DFT results

Crystal & Space group & System & Method & Remark & Result & measured \\
\hline
D024 Ni$_{3}$Ti & - & - & r2SCAN0 & - & stiffness matrix element C33 410 GPa; stiffness matrix element C44 99.3 GPa; stiffness matrix element C66 120 GPa & - \\
Th$_{3}$N$_{4}$ & R$\bar{3}$m, rhombohedral & - & DFT-HSE06 & - & formation energy from the elements -1.71 eV/atom & formation enthalpy -310 kcal/mol (298 K) \\
Bi$_{2}$Cs$_{3}$I$_{6}$Cl$_{3}$ & P$\bar{3}$m1, trigonal & - & RPBE & it relaxed far from the starting structure & mean atomic volume 52.6 Å3/atom & - \\
rock-salt RbI & Fm-3m & - & DFT-PBE & - & mean atomic volume 52.5 Å3/atom & volume 49.21 Å³/atom (diffraction) \\
SnNiCu$_{2}$ & Fm$\bar{3}$m, cubic & - & BLYP & - & net magnetization 0.00 μB/atom & - \\
Mo$_{2}$BC & Cmcm, orthorhombic & - & DFT-PBEsol & - & modulus of elasticity in shear (isotropic) 200 GPa; E$_{iso}$ 502 GPa; isotropic Poisson's ratio 0.254; stiffness matrix element C11 560 GPa; stiffness matrix element C12 217 GPa; stiffness matrix element C13 235 GPa & Young's modulus 460 GPa (orthorhombic) \\
scheelite-type WPbO$_{4}$ & I4$_{1}$/a, tetragonal & r2SCAN-optimized structure & AFQMC, under hydrostatic pressure & in a supercell of 12 atoms, carried to the infinite crystal by the RPA & bulk modulus B$_{0}$ 73 GPa & bulk modulus 67 GPa \\
Sn$_{2}$ZnNa$_{2}$S$_{6}$ & Fdd2, orthorhombic & lattice parameters and atomic positions from r2SCAN+rVV10 & DD-RSH-CAM with spin-orbit coupling & - & calculated smallest direct band-gap energy E$_{g}$,dir 3.68 eV & band gap 2.71 eV (orthorhombic) \\
chalcopyrite ZnGeP$_{2}$ & I$\bar{4}$2d, tetragonal & - & DFT (LDA) & - & calculated smallest direct band-gap energy E$_{g}$,dir 1.18 eV & smallest direct gap 2.37 eV (chalcopyrite, 300 K, A transition, pseudodirect material) \\
TlAsSe₂ & P2₁/c, No. 14 & - & DFT-PBE & - & formation energy from the elements -0.25 eV/atom & - \\
NdTe$_{2}$ & P4/nmm, tetragonal & lattice parameters and atomic positions from r2SCAN+rVV10 & DFT-HSE06 & 4f levels left out & calculated VBM–CBM gap 0.00 eV & band gap 0.48 eV \\
IrSi$_{3}$ & P6$_{3}$mc, hexagonal & - & DFT-r2SCAN & - & mean atomic volume 15.5 Å3/atom & volume 13.57 Å³/atom (diffraction) \\
OsAl2 & I4/mmm & - & r2SCAN+rVV10 & - & cohesive energy E$_{coh}$ 5.97 eV/atom & - \\
wulfenite (MoPbO$_{4}$) & I4$_{1}$/a, tetragonal & r2SCAN-optimized structure & evGW0 & - & calculated VBM–CBM gap 4.65 eV & - \\
Sr(NO3)2 & Pa-3 & - & DFT (LDA) & - & optical permittivity ε$_{opt}$ 2.74 & electronic permittivity 2.46 \\
zircon-type VEuO$_{4}$ & - & - & PBE+U & - & net magnetization 1.00 μB/atom & - \\
ZnB₁₂O₂₄H₁₀ & P2₁/c, No. 14 & - & optB86b-vdW & - & formation energy from the elements -2.02 eV/atom & - \\
TiBaSi$_{3}$O$_{9}$ & P$\bar{6}$c2, hexagonal & - & SCAN & - & stiffness matrix element C33 224 GPa; stiffness matrix element C44 62.9 GPa; stiffness matrix element C66 65.2 GPa & - \\
C15 Al$_{2}$Sc & - & - & revPBE+D3 & - & formation energy from the elements -0.51 eV/atom & formation enthalpy -141.6 kJ/mol, or -0.4892 eV/atom (reaction calorimetry) \\
GaBr3 & P21/c & - & SCAN & - & a-axis lattice constant 8.982 Å; unit-cell parameter b 5.698 Å; lattice parameter c 11.118 Å; lattice parameter β 107.89 deg & - \\
cubic GaAs & - & - & r2SCANh & - & highest zone-center phonon frequency with LO-TO splitting 292 cm⁻¹; ω$_{LO}$(q → 0) 292 cm⁻¹ & zone-centre LO phonon 292.1 cm⁻¹ \\
orthorhombic PbCsBr$_{3}$ & Pnma, orthorhombic & - & DFT-PBEsol & - & calculated VBM–CBM gap 1.85 eV & - \\
C15 ZrFe2 & Fd-3m & - & optB86b-vdW & - & a-axis lattice constant 6.970 Å & a = 7.074 Å \\
YAg & Pm-3m & - & vdW-DF3-opt2 & - & formation energy from the elements -0.38 eV/atom & formation enthalpy -53.6 kJ/mol, or -0.278 eV/atom \\